Simulation summary

Task: estimate the HSEsol result for Al2ScLuO6 (P3m1, trigonal).
Answer: calculated E_g^dir 4.419 eV

Q: What does HSE06@PBE give for SnGeTe2 (P21/m)?
A: The calculated E_g^dir is 0.457 eV.

Q: What does PBE0 give for cubic SrTiO3 (+1.6% biaxial strain in the (110) plane)?
A: The calculated E_g^dir is 4.275 eV.
In the lab, unstrained SrTiO3 (cubic perovskite, Pm-3m) shows a smallest direct gap of 3.75 eV.

Task: estimate the DFT (PBEsol) result for KInS2 (R-3m, rhombohedral) (on the lattice of AgInS2).
Answer: calculated E_g^dir 2.812 eV

Q: What does HSE03 give for ordered Hf0.5Zr0.5O2 (Pc, monoclinic) (at 7.5 GPa)?
A: The calculated E_g^dir is 5.606 eV.

Q: What does HSE06@PBE give for MgZn3Cd2O6 (Cm, monoclinic)?
A: The calculated E_g^dir is 2.094 eV.

Q: What does GW (G₀W₀@PBEsol) give for YAl3O6 (C2/m, monoclinic)?
A: The calculated E_g^dir is 6.857 eV.

Task: estimate the HSE06@PBE result for a nanosheet of ordered SnS1.5Se0.5 (+3% biaxial strain in its plane).
Answer: calculated E_g^dir 2.038 eV

Task: estimate the HSE06 hybrid DFT result for TlPbI3 (Pm-3m, cubic).
Answer: calculated E_g^dir 1.928 eV
When TlPbI3 (Cmcm) is measured, the band gap is 2.3 eV.

Task: estimate the HSE06 hybrid DFT result for TiO2 (P3221) (-2.4% biaxial strain in the (11-20) plane).
Answer: calculated E_g^dir 5.238 eV
As measured, unstrained TiO2 (anatase, I41/amd) has a smallest direct gap of 3.5 eV.

Q: What does GW (G₀W₀@PBE) give for Zr3SiO8 (R-3m, rhombohedral)?
A: The calculated E_g^dir is 4.921 eV.

Task: estimate the HSE06 hybrid DFT result for B4AlNP4 (R3m, rhombohedral).
Answer: calculated E_g^dir 2.872 eV

Q: What does HSE06@PBE give for InTe (C2/m, monoclinic) (remark: doubtful: the step to a band edge, which was taken from another method's bands, may not hold here)?
A: The calculated E_g^dir is 0.620 eV.
As measured, InTe (tetragonal TlSe-type, I4/mcm) has a band gap of 0.4 eV (77 K, scanning tunnelling spectroscopy).

Task: estimate the PBE+D3(BJ) result for K3NaTe2O6 (P-3, trigonal).
Answer: calculated E_g^dir 3.807 eV

Task: estimate the DFT (PBEsol) result for Cu2CdSnO4 (C2/m, monoclinic) (+1.5% biaxial strain in the (001) plane) (remark: doubtful: the gap is so narrow that the bands may be crossed or inverted).
Answer: calculated E_g^dir 0.271 eV

Task: estimate the GW (G₀W₀@PBE) result for wurtzite AlN (+1.2% uniaxial strain along [0001]).
Answer: calculated E_g^dir 5.654 eV
As measured, unstrained AlN (wurtzite, P63mc) has a band gap of 6.2 eV (300 K, direct).

Q: What does DFT (PBEsol) give for InAlMgO4 (R3m, rhombohedral)?
A: The calculated E_g^dir is 2.783 eV.

Task: estimate the HSE06 hybrid DFT result for ordered InP0.5As0.5 (P3m1, trigonal).
Answer: calculated E_g^dir 0.763 eV

Task: estimate the DFT-LDA result for ordered Si0.5Ge2.5N4 (Pm, monoclinic).
Answer: calculated E_g^dir 2.681 eV

Task: estimate the GW (G₀W₀@PBE) result for orthorhombic FeSe2 (+3% uniaxial strain along [001], other dimensions held) (remark: doubtful).
Answer: calculated E_g^dir 0.641 eV

Q: What does DFT (PBEsol) give for wurtzite LiBr (P63mc)?
A: The calculated E_g^dir is 4.827 eV.
As measured, LiBr (Fm-3m) has a band gap of 7.9 eV.

Task: estimate the HSE06@PBE result for CdZn3SeTe3 (P3m1, trigonal) (at 3 GPa).
Answer: calculated E_g^dir 1.066 eV

Task: estimate the r2SCAN meta-GGA result for cubic perovskite CsCaF3 (Pm-3m) (+3.38% shear strain between [110] and [001]).
Answer: calculated E_g^dir 8.039 eV

Q: What does vdW-DF-C09 give for Zn5S4Se (R3m)?
A: The calculated E_g^dir is 1.676 eV.